Calculations on the (100) facet of tetragonal ordered AlP₀.₄As₀.₆ [I4̄m2] (thickness t = 4.0 Å) with DFT-r2SCAN yield a surface energy of 0.7 J/m².

Calculations on the (112̄0) facet of trigonal SnSi₂Ge₃ [P3m1] (H-passivated thin film, t = 6.1 Å) with MACE-MPA-0 (machine-learned potential) yield a surface energy relative to the bulk and H2 molecules of 0.210 J/m².

Calculations on HfZrSn2S8 [Pm] with HSE06@PBE yield a calculated band gap of 1.7 eV.

With DFT-PBE, we obtain for a 2D form of trigonal Hf₂ZrS₆ [P3̄1m] (1-layer) an electron affinity of 5.2 eV.

Calculations on a neutral Si vacancy (site 2 of 4) in SnSi4C5 [R3m] (30-atom cell, from the pure elements) with DFT-r2SCAN (remark: doubtful: it includes the strain energy of another functional's geometry) yield a defect formation energy of 7.4 eV.

With DFT-r2SCAN, we obtain for the (0001) facet of hexagonal Co₃Ru [P6₃/mmc] (thickness t = 8.0 Å) a net moment of 1.5 μB per atom.

With DFT-PBE, we obtain for the (001) facet of orthorhombic CuS [Cmcm] (thickness t = 13.2 Å) (remark: doubtful: it includes the strain energy of another functional's geometry) a surface energy of 0.8 J/m².

Calculations on the (001) facet of tetragonal Na₂CdSnS₄ [I4̄2m] (thickness t = 6.6 Å) with HSE06@PBE yield an electron affinity of 5.7 eV.

Calculations on orthorhombic TaW₂MoS₈ [Pmm2] with r2SCAN+D3(BJ) yield a lattice constant a of 3.210 Å, a lattice constant b of 12.26 Å and a lattice constant c of 5.565 Å.

Calculations on LiI [Fm-3m] with SevenNet-0 (machine-learned potential) yield a volume of 27 Å³ per atom. Experiment gives it a volume of 27.00 Å³/atom (diffraction).

With DFT (LDA), we obtain for the (110) facet of orthorhombic CuSn₄ [Ccce] (thickness t = 11.1 Å) (remark: doubtful) a density of states within about 0.2 eV of the Fermi level of 0.464 states/eV per atom.

Calculations on the (110) surface of BaCaSi4 [C2221] (19.5 Å film) with PBE+D3(BJ) yield a work function of 2.7 eV.

With PBE+D3(BJ), we obtain for substitutional Sb on the Mo site (Sb_Mo) in orthorhombic ordered W₀.₇₅Mo₀.₂₅S₂ [Imm2] (site fraction 1/4) a substitution energy of 5.4 eV.

With PBE+D3, we obtain for Al3P2As [Imm2] a calculated smallest direct gap of 1.571 eV.

Calculations on orthorhombic TiSi [Cmmm] with WC yield a density of states within about 0.2 eV of the Fermi level of 0.568 states/eV per atom.

Calculations on a neutral S vacancy (V_S) in stannite Cu₂HgGeS₄ [I4̄2m] (+1.5% biaxial (001) strain, 32-atom supercell, elemental reference states) with DFT-r2SCAN (remark: doubtful: it includes the strain energy of another functional's geometry) yield a defect formation energy of 1.6 eV.

With DFT-PBE, we obtain for monoclinic ordered ZrSn₀.₅Ge₀.₅SiN₄ [Pm] a volume of 14 Å³ per atom.

With DFT-PBEsol, we obtain for the (110) facet of CsCl-type TiOs (thickness t = 10.8 Å) a surface energy of 3.2 J/m².

Calculations on the (010) facet of orthorhombic Pt₃Au₂Ag [Amm2] (thickness t = 8.3 Å) with BLYP (remark: doubtful) yield a density of states within about 0.2 eV of the Fermi level of 0.662 states/eV per atom.

With DFT-PBEsol, we obtain for the (100) facet of tetragonal Co₂HfSi₂ [I4/mmm] (thickness t = 5.5 Å) a mean distance to the nearest neighbour of 2.309 Å, a distance between the film's outermost nuclei of 3.999 Å and a shortest distance between two atoms of 2.155 Å.

Calculations on Si substituting for Ga in InGaZnO4 [R3m] (25% Si) with DFT-PBE yield a lattice constant a of 3.366 Å, a lattice constant c of 25.97 Å, a mean distance from the doped site to its 5 nearest neighbours of 1.780 Å and a change in volume per atom of -0.389 %.

Calculations on the (101̄0) facet of rhombohedral PdNi [R3̄m] (thickness t = 6.1 Å) with DFT (LDA) (remark: doubtful: it includes the strain energy of another functional's geometry) yield a surface energy of 2.4 J/m².

With revPBE, we obtain for cubic Pb₂AlTaO₆ [Fm3̄m] a mean electron mass of 0.28 electron masses.

Calculations on substitutional Sb on the Al site (Sb_Al) in antiperovskite La₃AlC (site fraction 1/8) with DFT-r2SCAN yield a density of states within about 0.4 eV of the Fermi level of 0.589 states/eV per atom.

With DFT (LDA), we obtain for the (112̄0) facet of δ1-MoN (thickness t = 7.1 Å) (remark: doubtful: it includes the strain energy of another functional's geometry) a surface energy of 2.5 J/m².

Calculations on the (100) facet of orthorhombic Co₂CSe [Pmn2₁] (thickness t = 7.0 Å) with DFT-PBE yield a calculated band gap of 0.0 eV.

With MACE-MPA-0 (machine-learned potential), we obtain for the (101̄0) facet of δ′-NbN (thickness t = 7.6 Å) a surface energy of 1.7 J/m².

Calculations on tetragonal ordered CdTe₀.₅S₀.₅ [P4̄m2] with CHGNet 0.3.0+D3(BJ) (machine-learned potential) yield a volume of 30 Å³ per atom.

Calculations on a 2D form of orthorhombic BiIr₂NbS₈ [Pmn2₁] (1-layer) with PBE+D3(BJ) (remark: doubtful) yield an ionization potential of 5.8 eV.

With PBE0@PBE, we obtain for a (110)-cut slab of KCl (thickness ≈ 11 Å, Ag substituted for the outermost K) an ionization potential of 8.5 eV.

With DFT-r2SCAN, we obtain for orthorhombic ordered Al₀.₂₅Ga₀.₇₅Sb₀.₇₅As₀.₂₅ [Amm2] a calculated band gap of 0.0 eV.

Calculations on a neutral Al vacancy (V_Al) (next to 1 As and 3 P) in rhombohedral ordered AlP₀.₅As₀.₅ [R3m] (-1% biaxial strain in the (0001) plane (cubic {111}), 28-atom supercell) with rSCAN (remark: doubtful: the moment doesn't fit the electron count, so bands are partly filled on this k-mesh) yield a net spin moment of the cell of 2.513 μB and a largest spin moment on one atom of 0.185 μB.